When TaNbCo2Ag4 (P-4m2) is calculated with DFT-PBEsol (remark: without LO-TO splitting), the top optical phonon is 217 cm-1.
We ran DFT (LDA) on delafossite CuInO2 (remark: without LO-TO splitting) and found that its top optical phonon is 675 cm-1. Measurements on it find a highest zone-centre phonon of 678 cm⁻¹ (3-layer polytype, powder, Raman).
When Mg2CoAl (P63/mmc) is calculated with SevenNet-l3i5 (machine-learned potential) (remark: without LO-TO splitting), the top optical phonon is 288 cm-1.
We ran WC on cubic NaNbO3 (at 4 GPa) (remark: without LO-TO splitting) and found that its top optical phonon is 563 cm-1.
We ran DFT-r2SCAN on BaRu3Ni2 (P6/mmm) (remark: without LO-TO splitting) and found that its top optical phonon is 225 cm-1.
We ran DFT-PBEsol on Sc2MnCdC (P4/mmm) (remark: not the ground state; doubtful; without LO-TO splitting) and found that its top optical phonon is 726 cm-1.
When Co2NiIrAl4 (Pmm2) is calculated with DFT-PBEsol (remark: without LO-TO splitting), the top optical phonon is 404 cm-1.
We ran SevenNet-0 (machine-learned potential) on In3Ga2N3Sb2 (Imm2) (remark: without LO-TO splitting) and found that its top optical phonon is 512 cm-1.
When Sr2Pt3Ag4 (Fmmm) is calculated with MACE-MPA-0 (machine-learned potential) (remark: without LO-TO splitting), the top optical phonon is 172 cm-1.
When Y3CuAg2Ga3 (P-62m) is calculated with PET-MAD-S 1.6 (machine-learned potential) (remark: without LO-TO splitting), the top optical phonon is 204 cm-1.
When CaYPt2Ga (Imm2) is calculated with DFT-PBEsol (remark: without LO-TO splitting), the top optical phonon is 220 cm-1.
We ran DFT-PBEsol on CsKH2Cl4 (I422) (remark: without LO-TO splitting) and found that its top optical phonon is 993 cm-1.
When VMnGaC (P63mc) is calculated with MACE-MPA-0 (machine-learned potential) (remark: without LO-TO splitting), the top optical phonon is 546 cm-1.
When Ba4N2S (Fd-3m) is calculated with DFT-PBEsol (remark: without LO-TO splitting), the top optical phonon is 376 cm-1.
When Pt7AuSn (Imm2) is calculated with MACE-MPA-0 (machine-learned potential) (remark: without LO-TO splitting), the top optical phonon is 155 cm-1.
When CuHSe (Ama2) is calculated with DFT-PBEsol (remark: without LO-TO splitting), the top optical phonon is 2116 cm-1.